First-principles data

crystal	theory	volume [Å³ per atom]	experiment
cuprite-type silver(I) oxide	r²SCAN+U	17.9	volume = 17.98 Å³/atom (diffraction)